First-principles data

When triclinic copper tungstate is calculated with HSEsol, the calculated energy gap is 3.43 eV. Experiment gives it a band gap of 2.3 eV (triclinic, wolframite-related, 300 K, optical absorption).

When BiO(IO3) (Pca21) is calculated with r2SCAN+D3, the calculated energy gap is 2.84 eV. Experimentally, BiO(IO3) (Pca21) has a band gap of 3.0 eV (powder, UV-vis diffuse reflectance).

We ran G₀W₀@HSE06 on Ba2B10O17 (P-1) (on the r2SCAN structure) and found that its calculated energy gap is 9.47 eV.

We ran PBE0 on EuBiW2O9 (Pnma, orthorhombic) and found that its calculated energy gap is 3.57 eV.

When rubidium tetrachlorocuprate (Cmce, orthorhombic) is calculated with r2SCAN+D4, the calculated energy gap is 0.75 eV.

We ran DD-r2SCANH on B6P (R-3m) (on the r2SCAN structure) and found that its calculated energy gap is 3.38 eV. As measured, B6P (R-3m) has a band gap of 3.4 eV (rhombohedral, 298 K, indirect).

We ran r2SCAN0 on Ag2CrO4 (Pnma) (on the r2SCAN structure) and found that its calculated energy gap is 3.38 eV. In experiments on it, the band gap is 1.8 eV (295 K, optical absorption edge).

We ran G₀W₀@PBE on chalcopyrite AgAlS2 (I-42d) (on the r2SCAN structure) and found that its calculated energy gap is 3.20 eV. In the lab, it shows a band gap of 3.13 eV (chalcopyrite).